DFT results

Compound; Symmetry; System; Method; Remark; Result; measured
LiCrSe2; R3m; -; mTASK; -; CBM effective mass 0.73 m_0; -
Bi1 Na1 O6 Ti2; #146; -; AM05; -; calculated bandgap energy 2.75 eV; Bi0.5Na0.5TiO3 (rhombohedral perovskite, R3c): band gap 3.3 eV
Au4 In1 Sr1; #216; -; r2SCAN; -; cell volume per atom 21.3 Å^3/atom; -
A15 V3Ir; Pm-3n; -; r2SCAN+SOC; -; density of states within about 0.2 eV of the Fermi energy 0.526 states/eV per atom; -
F4 H1 Li5; #166; -; HSE06; -; calculated minimum direct energy gap 7.080 eV; -
Hf3 Ir4 Ti1; #44; -; MACE-MPA-0 (machine-learned potential); -; lowest optical phonon frequency at Γ (imaginary shown as negative) 20.67 1/cm; -
F7 H1 Mg1 Sr1 Zn2; #38; -; mBEEF; -; CBM effective mass 0.76 m_0; -
HfAuAg2; I4/mmm; -; PET-OMat-S (machine-learned potential); -; cell volume per atom 18.3 Å^3/atom; -
Fr1 Se2 Y1; #166; -; PBEsol; -; cell volume per atom 32.0 Å^3/atom; -
In2GaAlSb4; P-4m2; -; r2SCAN0; -; calculated bandgap energy 1.62 eV; -
cubic antiperovskite Ca₃GeO; -; pressurized to 4 GPa; HSE06; -; calculated minimum direct energy gap 0.445 eV; Ca3GeO (Imma): optical gap 0.8 eV (from a Tauc plot for a direct gap, at room temperature, by diffuse reflectance, on a pressed powder)
SrCaAgSb; F-43m; -; PBEsol; -; formation energy from the elements -0.68 eV atom⁻¹; -
N4 Nb1 Ti2 Zr1; #123; -; SevenNet-0 (machine-learned potential); -; lowest optical phonon frequency at Γ (imaginary shown as negative) 73.92 1/cm; -
Pd4Al3; Immm; -; PBEsol; without LO-TO splitting; ω_max(Γ) 344 1/cm; -
InAlGa2P4; Pmm2; -; LDA; -; cell volume per atom 21.1 Å^3/atom; -
VTi2SiC4; P3m1; -1% uniaxial strain along [11-20]; HSE06; -; calculated bandgap energy 0.00 eV; -
NaNCO; R-3; -; LDA; -; cell volume per atom 16.3 Å^3/atom; -
Nb2WTaC4; Cm; -; BLYP; -; cell volume per atom 11.8 Å^3/atom; -
alpha-PbO2-type GeO2; Pbcn; +5.4% shear strain between [001] and [010]; r2SCAN; -; lowest optical phonon frequency at Γ (imaginary shown as negative) 182.4 1/cm; -
ZrTeS4; P2/m; -; rVV10; without LO-TO splitting; ω_max(Γ) 302 1/cm; -
Cu1 Ga1 Ir1 Pd1; #216; -; HSE06; -; "density of states within about 0.2 eV of the Fermi energy 0.257 states/eV per atom; average electron speed at the Fermi level 7.514 10⁵ m/s; Hill shear modulus 77.62 GPa; VRH-averaged elastic modulus E 207.0 GPa; C11 270.7 GPa; C12 175.7 GPa"; -
C1 Cr2 Ga1; #160; -; OFR2; -; cell volume per atom 10.8 Å^3/atom; -
monoclinic Cu₂SiS₃; #9; +3% equibiaxial strain in (001); r2SCAN; -; calculated bandgap energy 1.51 eV; unstrained Cu2SiS3 (Cc): band gap 2.56 eV (powder)
In1 S1 Te1 Y1; #160; -; LDA; -; compression modulus 40 GPa; -